LaCdAsO in P4/nmm by DFT-HSE06 → lowest zone-center optical phonon frequency (negative if imaginary) 47.63 cm⁻¹
V₅Al in Cmmm, orthorhombic, at 5 GPa by DFT-PBEsol → lowest zone-center optical phonon frequency (negative if imaginary) 150.4 cm⁻¹
Ga₂AlBSb₄ in P3m1, trigonal, +2% biaxial strain in the (0001) plane, other dimensions held by DFT-r2SCAN → lowest zone-center optical phonon frequency (negative if imaginary) 41.38 cm⁻¹
Mg2Mn2Ti in I4/mmm by MACE-MPA-0 (machine-learned potential) → lowest zone-center optical phonon frequency (negative if imaginary) 110.3 cm⁻¹
wurtzite BP in P63mc, +3% uniaxial strain along [11-20] by DFT-r2SCAN → lowest zone-center optical phonon frequency (negative if imaginary) 221.6 cm⁻¹, lattice thermal conductivity at room temperature, averaged over x, y and z 323.6 W/(m·K), κ_ph(300 K) perpendicular to the c axis 335.9 W/(m·K), lattice thermal conductivity parallel to c (300 K) 298.9 W/(m·K), average lattice thermal conductivity of the isotopically pure crystal at room temperature 348.5 W/(m·K) [experimental value: unstrained BP (F-43m): thermal conductivity 490 W/(m K), thermal conductivity 490 W/(m K) (295 K, time-domain thermoreflectance); unstrained BP (zincblende, F-43m): thermal conductivity 4.6 W/(cm K)]
In₂BAl₂Sb₅ in Imm2, orthorhombic by DFT-PBEsol → lowest zone-center optical phonon frequency (negative if imaginary) 38.68 cm⁻¹
PtHg2Zn3 in P4/mmm by DFT (LDA) (remark: doubtful: it relaxed to a cell whose proportions differ from the given one's by over 8%) → lowest zone-center optical phonon frequency (negative if imaginary) 48.16 cm⁻¹
Ba4BiAsO8 in Cmmm, +0.75% uniaxial strain along [100] by DFT-PBEsol → lowest zone-center optical phonon frequency (negative if imaginary) -55.98 cm⁻¹
CsMgAuS₂ in Cmme, orthorhombic by PET-OMat-S (machine-learned potential) → lowest zone-center optical phonon frequency (negative if imaginary) 19.57 cm⁻¹
YClBr2 in C2/m, +2.25% biaxial strain in the (001) plane, other dimensions held by r2SCAN+D3(BJ) → lowest zone-center optical phonon frequency (negative if imaginary) 39.07 cm⁻¹
CdHg2ZnTe4 in P-4m2, +2% biaxial strain in the (110) plane by DFT-r2SCAN → lowest zone-center optical phonon frequency (negative if imaginary) 21.94 cm⁻¹
BeCdSe₂ in Pmc2₁, orthorhombic by DFT-r2SCAN → lowest zone-center optical phonon frequency (negative if imaginary) 44.09 cm⁻¹, lattice thermal conductivity at room temperature, averaged over x, y and z 8.651 W/(m·K), average lattice thermal conductivity of the isotopically pure crystal at room temperature 8.948 W/(m·K)
Sc₂Se₃ in Pnma, orthorhombic, +3% biaxial strain in the (001) plane by DFT-PBEsol → lowest zone-center optical phonon frequency (negative if imaginary) 63.04 cm⁻¹
InAl4P5 in R3m, at 3 GPa by DFT-r2SCAN → lowest zone-center optical phonon frequency (negative if imaginary) 52.92 cm⁻¹
BaCoNiAs₂ in I-4m2, tetragonal, on the lattice of BaCoNiP2 by SevenNet-0 (machine-learned potential) → lowest zone-center optical phonon frequency (negative if imaginary) 90.00 cm⁻¹
3R-MoS₂, -1% uniaxial strain along [1-100] by rVV10 → lowest zone-center optical phonon frequency (negative if imaginary) 270.0 cm⁻¹
Zn₂HfO₄ in Imma, orthorhombic by DFT-HSE06 → lowest zone-center optical phonon frequency (negative if imaginary) 48.94 cm⁻¹
TlP in I4/m, tetragonal, at 1 GPa by DFT-PBEsol → lowest zone-center optical phonon frequency (negative if imaginary) 27.44 cm⁻¹
Cu3Au-type Mn₃Ge, +2.4% uniaxial strain along [001], other dimensions held by CHGNet 0.3.0 (machine-learned potential) → lowest zone-center optical phonon frequency (negative if imaginary) -76.76 cm⁻¹
SrCoSi in P4/nmm, tetragonal by HSE12s → lowest zone-center optical phonon frequency (negative if imaginary) 94.52 cm⁻¹
TiNbGe in Ima2, orthorhombic by DFT-PBEsol → lowest zone-center optical phonon frequency (negative if imaginary) 127.2 cm⁻¹, e-ph coupling constant 0.370, electron MFP at room temperature 4.481 nm
TiGeTe in P4/nmm by DFT-HSE06 → lowest zone-center optical phonon frequency (negative if imaginary) 96.06 cm⁻¹
Sr₂Al₃Zn in R-3m, rhombohedral by DFT-PBEsol → lowest zone-center optical phonon frequency (negative if imaginary) 108.3 cm⁻¹, 300 K lattice-scattering resistivity in the basal plane 19.25 μΩ-cm, c-axis ρ_e-ph at room temperature 24.20 μΩ-cm, e-ph coupling constant 0.526, electron MFP at room temperature 5.993 nm
delta′-NbN in P63/mmc, -0.8% uniaxial strain along [0001] by DFT-HSE06 → lowest zone-center optical phonon frequency (negative if imaginary) 186.0 cm⁻¹
cubic antiperovskite Ca₃SnO, -3% uniaxial strain along [111] by DFT-PBEsol → lowest zone-center optical phonon frequency (negative if imaginary) 112.6 cm⁻¹
BaAg₂TiF₈ in P2/m, monoclinic, -1.5% biaxial strain in the (100) plane by DFT-r2SCAN → lowest zone-center optical phonon frequency (negative if imaginary) 42.73 cm⁻¹, one-third of the trace of the high-frequency dielectric tensor 2.799, directionally averaged long-wavelength refractive index 1.673
CaPbSO₆ in P312, trigonal by DFT-r2SCAN → lowest zone-center optical phonon frequency (negative if imaginary) 60.68 cm⁻¹, one-third of the trace of the high-frequency dielectric tensor 3.983, directionally averaged long-wavelength refractive index 1.996, Δn (n_e − n_o) -0.359
Ga₄P₃Sb in P-43m, cubic by DFT-PBEsol → lowest zone-center optical phonon frequency (negative if imaginary) 76.50 cm⁻¹, lattice thermal conductivity at room temperature, averaged over x, y and z 27.93 W/(m·K), average lattice thermal conductivity of the isotopically pure crystal at room temperature 28.98 W/(m·K)
Nb in Fddd, orthorhombic, at 9 GPa by MEAM (force field) (remark: doubtful: it relaxed to a cell whose proportions differ from the given one's by over 8%) → lowest zone-center optical phonon frequency (negative if imaginary) 80.36 cm⁻¹
Sn₂SiGe₃ in P3m1, trigonal by PET-MAD-S 1.6 (machine-learned potential) → lowest zone-center optical phonon frequency (negative if imaginary) 43.17 cm⁻¹
Gd₂Si₂O₇ in C2/m, monoclinic, at 10 GPa by DFT-r2SCAN → lowest zone-center optical phonon frequency (negative if imaginary) 67.83 cm⁻¹
Cd₃HgS₂Se₂ in R3m, rhombohedral, +2.25% shear strain between [0001] and [11-20] by Stillinger-Weber (force field) → lowest zone-center optical phonon frequency (negative if imaginary) 43.84 cm⁻¹